Computed values

[PBEsol ΔSCF, scaled to measurement] Ca₂AlF₇ (C2/m, #12): E_abs(Ce³⁺, lowest 4f→5d) = 4.51 eV, E_em(Ce³⁺, 5d → 4f) = 3.92 eV
[PBEsol ΔSCF, scaled to measurement] Sr₃H₂(BH₄)₂F₂ (P2₁/c, #14): E_abs(Ce³⁺, lowest 4f→5d) = 3.02 eV, E_em(Ce³⁺, 5d → 4f) = 2.52 eV
[PBEsol ΔSCF, scaled to measurement] NaSrPO4 (C2/m): E_abs(Ce³⁺, lowest 4f→5d) = 3.86 eV